{"formula": "Na4Si18W11", "sg": "I4/mmm, #139", "xc": "r2SCAN+rVV10", "volume [Å^3/atom]": 15.6}
{"formula": "BaFH2LaO", "sg": "P4/nmm, #129", "xc": "r2SCAN+rVV10", "net magnetization [Bohr magnetons per atom]": 0.00}
{"formula": "B-O5V2", "measured": "O5V2 (Pmmn): smallest direct gap 2.3 eV (powder, diffuse reflectance)", "xc": "r2SCAN+U", "calculated E_g^dir [eV]": 1.84}
{"formula": "CuBr", "sg": "Pnma", "measured": "CuBr (sphalerite, F-43m): formation enthalpy -25.1 kcal/mol, or -0.544 eV/atom (298 K)", "xc": "HSE06+D3", "ΔE_f [eV per atom]": -0.37}
{"formula": "BaBiK", "sg": "P6_3/mmc, #194", "xc": "r2SCAN+rVV10", "volume [Å^3/atom]": 40.0}
{"formula": "Au2Hg2InPd9Sb2", "sg": "Cmmm, #65", "xc": "r2SCAN meta-GGA", "volume [Å^3/atom]": 17.8}
{"formula": "Ag15CuTaP15N32", "sg": "I-4", "xc": "r2SCANh", "volume [Å^3/atom]": 11.1}
{"formula": "CaGa2Pd2 (001)", "sg": "I4/mmm, #139", "xc": "DFT (PBEsol)", "surface energy per unit area [J m-2]": 1.08}
{"formula": "F48Mg7Sn9", "sg": "R-3, #148", "xc": "r2SCAN meta-GGA", "elastic shear modulus [GPa]": 26, "Young's modulus (Y) [GPa]": 55}
{"formula": "Ge4Na22S9", "sg": "P1, #1", "xc": "r2SCAN meta-GGA", "density [g/cm³]": 2.03, "energy relative to competing phases [meV atom⁻¹]": 75, "energy of cohesion [eV per atom]": 2.84}
{"formula": "Sr2ScTaO6", "sg": "P21/c", "xc": "r2SCAN meta-GGA", "net magnetization [Bohr magnetons per atom]": 0.00}
{"formula": "PTa4", "sg": "I422, #97", "xc": "r2SCAN meta-GGA", "ΔE_f [eV per atom]": -0.28}